First-principles data

Compound  Symmetry  System  Functional  Mean atomic volume [Å³ per atom]  measured
ZnCdAl2Br8  P1  -  LDA  26.2  -
CaZn2Ga2N4  Cm  -  PBEsol+D3  12.0  -
Sc3AlSi2  Immm  -  optPBE-vdW  19.0  -
Ta3NbMo2  P4/mmm  -  WC  16.8  -
SrAg5  F-43m  under 1 GPa  HSE06  21.2  SrAg5 (P6/mmm) at ambient pressure: volume 21.47 Å³/atom (diffraction)
HgZnTe2  I-42d  under 4.5 GPa  r2SCAN+D4+SOC  28.8  -
TaNbCr4C4N2  Imm2  -  MACE-MPA-0 (machine-learned potential)  9.2  -
Ag3AlGa2O6  C2/m  uniaxially strained by -1% along [001]  r2SCAN  11.6  -
Si4GeSn3  Pmm2  -0.8% biaxial strain in the (010) plane  r2SCAN  25.2  -
LiPS  P21/m  -  LDA  17.7  -
KAu2PSe4  I222  -  SevenNet-l3i5 (machine-learned potential)  29.6  -
CuIr2Sn2  C2/m  -  r2SCAN  17.7  -
FeGa2Si  P6_3/mmc  -3.6% (0001) biaxial strain  WC  12.9  -
SnSi4C5  I-4m2  -  PBEsol  11.3  -
NbVB2  Pmc21  -  HISS  10.0  -
LuLaN2  R-3m  -  r2SCAN  15.8  -